Calculated properties

Formula & Symmetry & Case & measured & Theory & Remark & Result \\
\hline
monoclinic Pt$_3$IrSi$_4$ & Cm & - & - & PET-OMat-S (machine-learned potential) & - & Voigt–Reuss–Hill shear modulus 81.23 GPa; E$_{Hill}$ 213.2 GPa; Γ-point frequency of the computational cell's topmost phonon branch 421.7 cm^-1; ν$_{VRH}$ 0.312; longitudinal sound velocity v$_l$ (polycrystalline) 4.923 km/s; polycrystalline shear wave velocity 2.574 km/s \\
delta′-niobium mononitride & - & (10$\bar{1}$0) facet, slab thickness = 5.2 Å & - & PBEsol & doubtful: it includes the strain energy of another functional's geometry & γ$_{surf}$ 2.53 J m-2 \\
hexagonal Ti$_2$BSn & P6$_3$/mmc & - & - & PBEsol & - & density of states within about 0.4 eV of the Fermi energy 0.382 states/eV per atom \\
hexagonal MoAl$_5$ & P6$_3$22 & (10$\bar{1}$0) facet, slab thickness = 8.5 Å & - & PBEsol & - & electron work function 4.15 eV \\
L10 FePt & P4/mmm & - & volume = 13.80 Å³/atom (diffraction) & SevenNet-0 (machine-learned potential) & - & average volume per atom 14.1 Å3/atom \\
cubic B$_4$P$_3$N & P$\bar{4}$3m & O incorporated on the P sublattice (O$_\text{P}$), 1 of 12 replaced & - & PBE & - & net μ$_{spin}$ per cell 0.969 μ_B; maximum local spin moment 0.266 μ_B \\
CeFeSi & P4/nmm & (100) surface, 4.0 Å film & - & PBEsol & - & theoretical band-gap energy 0.17 eV \\
monoclinic Ga$_2$Al$_3$Sb$_5$ & C2 & (100) facet, slab thickness = 19.4 Å & - & HSE06@PBE & - & theoretical band-gap energy 0.92 eV \\
rhombohedral Al$_5$P$_2$As$_3$ & R3m & - & - & r²SCAN & - & directional harmonic mean hole mass ⟨1/m$_h$*⟩⁻¹ 0.345 mₑ \\
ScSbSTe$_2$ & - & two-dimensional structure & - & RPBE & doubtful & electron affinity (EA) 3.16 eV \\
rhombohedral Ti$_2$CN & R$\bar{3}$m & (10$\bar{1}$0) facet, slab thickness = 4.4 Å & - & r2SCAN+rVV10 & doubtful: it includes the strain energy of another functional's geometry & γ$_{surf}$ 4.28 J m-2 \\
tetragonal CaFCl & P4/nmm & neutral native Cl interstitial (Cl$_\text{i}$), 24-atom supercell at +0.75% (001) epitaxial strain & - & LDA & doubtful: the moment doesn't fit the electron count, so bands are partly filled on this k-mesh & net μ$_{spin}$ per cell 0.500 μ_B; maximum local spin moment 0.154 μ_B \\
monoclinic PdNiSi$_2$ & P2$_1$/m & - & - & PBEsol & - & density of states within about 0.2 eV of the Fermi energy 0.309 states/eV per atom \\
orthorhombic SnGeSe$_2$ & Pmc2$_1$ & two-dimensional structure, 1L nanosheet & - & rev-vdW-DF2 & - & ⟨d$_{NN}$⟩ 2.625 angstrom; z$_{max}$ − z$_{min}$ of the atomic positions 2.702 angstrom; lattice parameter a 4.093 angstrom; cell length b 4.379 angstrom \\
Cs3Cu2AuZr3N6 & C222 & - & - & MACE-MPA-0 (machine-learned potential) & - & average volume per atom 21.1 Å3/atom \\
trigonal Al$_6$As$_5$P & P31m & - & - & PBE & - & directional harmonic mean hole mass ⟨1/m$_h$*⟩⁻¹ 0.298 mₑ; Voigt–Reuss–Hill shear modulus 39.49 GPa; E$_{Hill}$ 99.69 GPa; Γ-point frequency of the computational cell's topmost phonon branch 397.0 cm^-1; ΔE$_{mix}$ vs. P63mc AlP and P63mc AlAs 2.317 meV atom⁻¹ \\
tetragonal RhCoAl$_2$ & P4/mmm & (110) facet, slab thickness = 4.2 Å & - & PBE & - & electron work function 4.69 eV \\
triclinic HfGeSi$_4$N$_8$ & P1 & - & - & PBE & doubtful: it includes the strain energy of another functional's geometry & ΔE$_{mix}$ vs. Cc GeSi$_2$N$_4$ and Cc HfSi$_2$N$_4$ 60.39 meV atom⁻¹ \\
orthorhombic Sr$_3$CaHF$_7$ & Amm2 & neutral F vacancy defect (Vac$_\text{F}$) (site 2 of 5), 24 atoms per supercell, pure elements as reference & - & PBEsol & - & E$_{form}$ 6.60 eV \\
hexagonal CaAuAs & P6$_3$/mmc & neutral Au vacancy defect (Vac$_\text{Au}$), 24 atoms per supercell & - & PBEsol & - & theoretical HOMO-LUMO gap 0.000 eV \\
α-silver gallate & - & - & AgGaO2 (Pna21): volume = 13.59 Å³/atom (293 K, diffraction) & SevenNet-0 (machine-learned potential) & - & average volume per atom 12.6 Å3/atom \\
monoclinic NbHfSe$_2$Te$_2$ & P2/m & two-dimensional structure, 2-layer stack & - & rev-vdW-DF2 & - & ⟨d$_{NN}$⟩ 2.698 angstrom; z$_{max}$ − z$_{min}$ of the atomic positions 10.38 angstrom; mean interlayer spacing ⟨d⟩ 6.577 angstrom \\
ThCr2Si2-type LaCo$_2$P$_2$ & - & (101) facet, slab thickness = 7.1 Å & - & PET-OMat-S (machine-learned potential) & - & γ$_{surf}$ 1.15 J m-2 \\
hexagonal KNbS$_2$ & P6$_3$/mmc & (11$\bar{2}$0) facet, slab thickness = 5.1 Å & - & MACE-MPA-0 (machine-learned potential) & - & γ$_{surf}$ 0.65 J m-2 \\